Ir (space group Im-3m)
functional: DFT-PBE
average volume per atom: 15 Å^3/atom
lab value: Ir (Fm-3m): volume = 14.15 Å³/atom (diffraction)

rhombohedral CdMnSeTe (space group R-3m)
functional: DFT (LDA)
average volume per atom: 21 Å^3/atom

monoclinic Ag3AuO6V2 (space group Pc)
functional: PBE+U
average volume per atom: 14 Å^3/atom

PtCu2 (space group C2/m), +3% biaxial strain in the (001) plane
functional: DFT-PBE
average volume per atom: 14 Å^3/atom

γ-Ge3N4 (space group Fd-3m)
functional: WC
average volume per atom: 10 Å^3/atom

rhombohedral cadmium(II) chloride (CdCl2) (space group R-3m), under biaxial strain of -1.5% in the (0001) plane
functional: r2SCAN+D3(BJ)
average volume per atom: 24 Å^3/atom
lab value: unstrained CdCl2 (R-3m): volume = 24.94 Å³/atom (diffraction)

layered hexagonal scandium mononitride
functional: PET-OMAD-S (machine-learned potential)
average volume per atom: 13 Å^3/atom
lab value: ScN (Fm-3m): volume = 10.94 Å³/atom (diffraction)

tetragonal Cr2CsO6Y (space group P4/mmm)
functional: DFT-PBE
average volume per atom: 12 Å^3/atom

hexagonal Co5Y (space group P6/mmm), [0001] axis strained uniaxially by -2.25%
functional: DFT-PBEsol
average volume per atom: 13 Å^3/atom
lab value: unstrained Co5Y (P6/mmm): volume = 14.02 Å³/atom (diffraction)

tetragonal NiO5Sc2Sr (space group I4/mcm)
functional: PBE+U
average volume per atom: 12 Å^3/atom

orthorhombic O8Si3Ti (space group C222)
functional: DFT-PBE
average volume per atom: 10 Å^3/atom

monoclinic IrPt7Si8 (space group Pm), under biaxial strain of +3% in the (100) plane
functional: MACE-MPA-0 (machine-learned potential)
average volume per atom: 16 Å^3/atom

orthorhombic C2Ge2Pb3Sn (space group Pmm2)
functional: DFT-PBEsol
average volume per atom: 24 Å^3/atom

trigonal GeSi3 (space group P3m1)
functional: DFT-PBE
average volume per atom: 21 Å^3/atom

trigonal SSe3VW (space group P3m1), under biaxial strain of +1% in the (0001) plane
functional: PBE+D3(BJ)
average volume per atom: 19 Å^3/atom

FeBSe3 (space group R-3c)
functional: DFT-PBE
remark: doubtful
average volume per atom: 17 Å^3/atom

ScNbPb4 (space group I422)
functional: DFT-PBEsol
average volume per atom: 25 Å^3/atom

hexagonal Fe3Li2O8Te (space group P63mc)
functional: MACE-MPA-0 (machine-learned potential)
average volume per atom: 11 Å^3/atom

Ag (space group R-3m), at 4 GPa
functional: SCC-DFTB (tight binding)
average volume per atom: 19 Å^3/atom
lab value: Ag (Fm-3m) at ambient pressure: volume = 17.06 Å³/atom (diffraction)

tetragonal LaMn2Si2 (space group I4/mmm)
functional: CHGNet 0.3.0 (machine-learned potential)
average volume per atom: 17 Å^3/atom
lab value: volume = 18.03 Å³/atom (diffraction)

Cs4Au6S5 (space group P31m), +1% uniaxial strain along [0001]
functional: PET-OMat-S (machine-learned potential)
average volume per atom: 36 Å^3/atom
lab value: unstrained Cs4Au6S5 (P31m): volume = 32.04 Å³/atom (diffraction)

Co3Ni2Si10 (space group R-3m), -3% uniaxial strain along [1-100]
functional: DFT-r2SCAN
average volume per atom: 12 Å^3/atom

orthorhombic Ge4Si3Sn (space group Amm2), at 3 gigapascals
functional: DFT-PBE
average volume per atom: 23 Å^3/atom

B11 CuTi
functional: SevenNet-l3i5 (machine-learned potential)
average volume per atom: 14 Å^3/atom
lab value: volume = 14.22 Å³/atom (diffraction)